1T-SnSSe, -1% biaxial strain parallel to (0001) by GW (G₀W₀@PBE) (remark: doubtful: the step to a band edge, which was taken from another method's bands, may not hold here) -> computed E_gap 1.34 eV [observed: SnSSe (alloy, P-3m1): band gap 1.59 eV (nanostructure, diffuse reflectance)]
AlBNAs (P-6m2), at 0.5 GPa by PBE+D3(BJ) -> computed E_gap 0.00 eV
Bi4SeTe5, freestanding sheet, in-plane uniaxial ε = +3.6%, ⊥ shortest lattice translation by HSE06@PBE -> computed Eg (direct) 1.554 eV
chalcopyrite MgSnAs2 by GGA-PBE -> atomic volume 28.6 Å^3/atom
AgCu2Sn (F-43m) by PET-OMAD-S (machine-learned potential) -> softest optical mode frequency at q = 0 (negative if unstable) 96.41 cm^-1
Sn3Ge4Se4Te3 (R3m) by SevenNet-0 (machine-learned potential) -> softest optical mode frequency at q = 0 (negative if unstable) 18.43 cm^-1
MoSe2, sheet, +2.4% uniaxial strain in its plane, at right angles to a shortest lattice vector by PW91 -> effective mass of electrons 0.51 m₀
CdHgZn2Se4 (P3m1), P3m1 order with 30% unlike pairs by PET-OMAD-S (machine-learned potential) -> E_f -0.50 eV atom⁻¹
TiCuAl (I4mm) by GGA-PBEsol -> softest optical mode frequency at q = 0 (negative if unstable) 187.4 cm^-1
In8P7As (Fmm2) by PET-OMAD-S (machine-learned potential) -> bulk modulus K 63 GPa
rock-salt VO (Fm-3m), on the lattice of VN by r²SCAN (remark: without LO-TO splitting) -> top zone-centre optical mode 504 cm^-1
In2PAs (R3m) by PET-OMAD-S (machine-learned potential) -> atomic volume 26.8 Å^3/atom